DFT results

We ran r²SCAN+rVV10 on the (010) surface of HgCdO2 (space group P21/c) and found that its surface energy γ is 0.85 J/m².
We ran r²SCAN+rVV10 on MgGeBi2 (space group P-1) and found that its E_form is -0.06 eV/atom.
When orthorhombic beryllium nickel scandium oxide (BeNiScO4) (space group Pnma, orthorhombic) is calculated with r²SCAN+U (remark: the magnetic order is undecided), the lowest energy among non-FM spin configurations, referenced to FM is 2 meV per magnetic atom.
We ran DFT (r2SCAN) on c-Zr3N4 and found that its G is 110 GPa and its E is 278 GPa. Experiment gives Zr3N4 (Pnma) a Young's modulus of 171.5 GPa (film, mean of five paired hardness and modulus readings).
When tetragonal Cr-Ag-Al compound CrAgAl2 (space group P4mm, tetragonal) is calculated with DFT (r2SCAN), the magnetic moment per atom is 0.00 Bohr magnetons per atom.
We ran r²SCAN+U on Cu7Co17O32 (space group P-4m2) and found that its magnetic moment per atom is 0.00 Bohr magnetons per atom.
We ran r²SCAN+U on orthorhombic yttrium nickel oxide (Y2Ni2O5) (space group Pna21, orthorhombic) and found that its volumetric mass density is 5.33 g cm⁻³ and its energy above the lowest-energy combination of other phases is 125 meV per atom.
We ran hybrid DFT (HSE06) on Cr2O3 (space group R32) and found that its atomic volume is 9.6 Å^3/atom. Measurements on Cr2O3 (R-3c) find a volume of 9.65 Å³/atom (diffraction).
We ran r²SCAN+DMFT at 600 K with a fixed double counting, paramagnetic on monoclinic iron boride (FeB3) (space group P21/m, monoclinic) (double counting: fixed, bands: r2scan, kelvin: 600) and found that its calculated paramagnetic-phase band gap from dynamical mean-field theory is 0.0 eV.
When monoclinic Ta-V-Bi compound Ta2VBi (space group Cm, monoclinic) is calculated with r²SCAN+rVV10, the largest atom-resolved magnetic moment is 1.58 Bohr magnetons, the magnetization is 0.00 T and the absolute value of the spin polarization at E_F is 0.00 %.
When triclinic Co2B2O3Se3 (space group P1, triclinic) is calculated with r²SCAN+rVV10, the atomic volume is 14.3 Å^3/atom.
When monoclinic magnesium manganese molybdenum oxide (MgMn2MoO6) (space group P21, monoclinic) is calculated with r²SCAN+U, the largest atom-resolved magnetic moment is 3.96 Bohr magnetons, the magnetization is 0.00 T and the lowest energy among non-FM spin configurations, referenced to FM is -15 meV per magnetic atom.
When orthorhombic In2Fe4NaSbO12 (space group Pmna, orthorhombic) is calculated with r²SCAN+U, the largest atom-resolved magnetic moment is 3.83 Bohr magnetons, the magnetization is 0.00 T and the lowest energy among non-FM spin configurations, referenced to FM is -194 meV per magnetic atom.
When tetragonal BeYBO4 (space group I-4, tetragonal) is calculated with DD-RSH-CAM with spin-orbit coupling, the calculated DD-RSH-CAM minimum direct gap minus fundamental gap is 0.06 eV.
We ran DFT (r2SCAN) on PtGaAlO5 (space group P-1) and found that its atomic volume is 10.0 Å^3/atom.
When rhombohedral zinc nitride (Zn5N3) (space group R-3, rhombohedral) is calculated with DFT (r2SCAN), the E_form is 0.05 eV/atom.
When needle-like HfSrSe3 (space group Pnma, orthorhombic) is calculated with r²SCAN+rVV10, the magnetic moment per atom is 0.00 Bohr magnetons per atom.
We ran the RPA on formation and cohesion (on r²SCAN's orbitals) on Ni3Sn-type InSc3 (remark: from fcc In) and found that its RPA energy of formation ΔE_f is -0.27 eV/atom.
We ran r²SCAN+U on CuCoB2O5 (space group P21/c) and found that its largest atom-resolved magnetic moment is 2.57 Bohr magnetons, its magnetization is 0.26 T and its lowest energy among non-FM spin configurations, referenced to FM is -6 meV per magnetic atom.
We ran DFT (r2SCAN) on monoclinic aluminum boride (AlB8) (space group Pm, monoclinic) and found that its atomic volume is 7.9 Å^3/atom.
When triclinic lanthanum aluminum telluride (LaAl3Te6) (space group P-1, triclinic) is calculated with r²SCAN+rVV10, the E_form is -0.86 eV/atom.
We ran r²SCAN+U on monoclinic chromium molybdenum oxide (CrMoO4) (space group C2/m, monoclinic) and found that its volumetric mass density is 4.78 g cm⁻³.
When monoclinic molybdenum oxide (Mo2O5) (space group C2/c, monoclinic) is calculated with r²SCAN+U, the maximal altermagnetic spin-splitting energy is 0.87 eV, the mean altermagnetic spin-splitting energy ⟨ΔE⟩ is 0.275 eV and the altermagnetic (AM) stabilisation energy ΔE = min(E_non-AM) − min(E_AM) is 2.0 meV per magnetic atom.
When trigonal Zr-Nb-Fe compound ZrNb3Fe8 (space group P3m1, trigonal) is calculated with DFT (r2SCAN), the G is 89 GPa and the E is 226 GPa.